Calculated properties

DFT-HSE06 gives the (110) face of MnPtCuAl (F-43m) (10.6 Å slab) a calculated energy gap of 0.00 eV.
DFT-HSE06 gives Zr2N2O (I4/mmm) (remark: doubtful: two programs disagree under PBEsol) a calculated energy gap of 2.70 eV.
HSE12s predicts that Ta₈Ir (I4/mmm) has a calculated energy gap of 0.00 eV.
HISS+SOC predicts that a (101) film of BaPt₄Al₄ (≈8-Å-thick layer with the outermost Al substituted by In, indices in the ordered crystal's lattice basis) has a calculated energy gap of 0.00 eV.
DFT (LDA) predicts that the (100) face of Y₃Ir (Pnma) (7.2 Å slab) has a calculated energy gap of 0.00 eV. When bulk Y3Ir (Pnma) is measured, the band gap is 0 eV (metallic, no gap).
DFT-PBEsol predicts that a (110) film of MgCo₃Al₂ (approx. thickness 8 Å, Ga instead of the outermost Al) has a calculated energy gap of 0.00 eV.
HSE03 gives a (110) film of radium telluride (approx. thickness 13 Å, Sr instead of the outermost Ra) a calculated energy gap of 1.81 eV.
DFT-HSE06 gives the (100) face of Ag₂SiSe₃ (Cmc2₁) (12.0 Å slab) a calculated energy gap of 2.14 eV.